Computed values

When InAlSb2 (P-4m2) is calculated with WC, the V/N is 32 Å³/atom.

We ran PBEsol on Ni4GeSi3 (R3) (+1% biaxial strain in the (0001) plane) and found that its V/N is 12 Å³/atom.

We ran PBEsol on RbLiTa2O6 (Pmm2) (+2% [100] uniaxial strain) and found that its V/N is 13 Å³/atom.

Measurements on unstrained ScBiO3 (C2) find a volume of 13.73 Å³/atom (diffraction). We ran PET-MAD-S 1.6 (machine-learned potential) on ScBiO3 (Cc) ((100) in-plane biaxial strain of -3.6%) and found that its V/N is 13 Å³/atom.

We ran PET-MAD-S 1.6 (machine-learned potential) on Hf2ZrO6 (P-3m1) (at p = 10 GPa) and found that its V/N is 10 Å³/atom.

When Bi2Sb4SeTe8 (Cm) is calculated with PBE+D3(BJ), the V/N is 32 Å³/atom.

We ran PBE on BaNi2P2 (I4/mmm) ((001) in-plane biaxial strain of -1%) and found that its V/N is 19 Å³/atom.

As measured, unstrained GaN (P63mc) has a volume of 11.52 Å³/atom (diffraction). When zinc-blende gallium nitride ((001) in-plane biaxial strain of -1.2%) is calculated with GFN1-xTB (tight binding), the V/N is 13 Å³/atom.

In the lab, unstrained InSb (F-43m) shows a volume of 34.12 Å³/atom (diffraction). When wurtzite indium antimonide ((11-20) in-plane biaxial strain of +1%) is calculated with LDA, the V/N is 34 Å³/atom.

We ran PET-MAD-S 1.6 (machine-learned potential) on cubic perovskite rubidium magnesium fluoride and found that its V/N is 13 Å³/atom.

When AgCu2I3 (I-4m2) is calculated with GFN1-xTB (tight binding), the V/N is 32 Å³/atom.

We ran PBEsol on GaAlO3 (Cm) (-2% [001] uniaxial strain) and found that its V/N is 10 Å³/atom.

When Mg5ZnO6 (Cmmm) is calculated with PBEsol, the V/N is 9 Å³/atom.

We ran r²SCAN on GeSi3O8 (P3) (at p = 6 GPa) and found that its V/N is 14 Å³/atom.

We ran PBEsol on Hf3SiO8 (Immm) (ordered, space group Imm2) and found that its V/N is 11 Å³/atom.

When In4GaBAs6 (Cm) is calculated with r²SCAN, the V/N is 25 Å³/atom.

We ran PBE on Ca2TiTaO6 (P4/mmm) and found that its V/N is 12 Å³/atom.

Experiment gives TiBr3 (R-3) a volume of 28.21 Å³/atom (diffraction). We ran PBE+D3(BJ) on β-titanium tribromide (P63/mcm) and found that its V/N is 27 Å³/atom.

We ran PBEsol on Sc2InGaO6 (R3) ((0001) in-plane biaxial strain of +0.5%) and found that its V/N is 11 Å³/atom.

Measurements on unstrained AlAs (F-43m) find a volume of 22.67 Å³/atom (diffraction). When aluminum arsenide (AlAs) ((001) in-plane biaxial strain of +2.25%) is calculated with r²SCAN, the V/N is 23 Å³/atom.

When As2AlB3N6 (P3m1) is calculated with GFN1-xTB (tight binding), the V/N is 11 Å³/atom.

We ran PBE on Sc3NiSi3 (C2/m) and found that its V/N is 17 Å³/atom.

We ran PBE on MgZn2O3 (Cm) and found that its V/N is 12 Å³/atom.

When Rb3CrBr6 (I4/mmm) (at p = 8 GPa) is calculated with PBEsol, the V/N is 30 Å³/atom.

When Au2Cu2BiSb (I4mm) is calculated with PBEsol, the V/N is 19 Å³/atom.

We ran PBE on NbBi (I41md) ((001) in-plane biaxial strain of +0.8%) and found that its V/N is 23 Å³/atom.

We ran PBE on BaLa3Sb3S (P-6m2) (at 3 GPa) and found that its V/N is 37 Å³/atom.

We ran PET-OMat-S (machine-learned potential) on InBAsSb (Pmm2) (remark: doubtful: it relaxed to a cell whose proportions differ from the given one's by over 8%) and found that its V/N is 23 Å³/atom.

When SnSi7 (P-43m) is calculated with LDA, the V/N is 21 Å³/atom.

When B2 MgSc (Pm-3m) is calculated with MACE-MPA-0 (machine-learned potential), the V/N is 23 Å³/atom.

When Nb7MoN8 (Pmm2) ((010) in-plane biaxial strain of +0.8%) is calculated with PBEsol, the V/N is 10 Å³/atom.

As measured, BaTiO3 (P4mm) has a volume of 12.81 Å³/atom (298 K, diffraction). When tetragonal BaTiO3 (P4mm) is calculated with PBEsol, the V/N is 13 Å³/atom.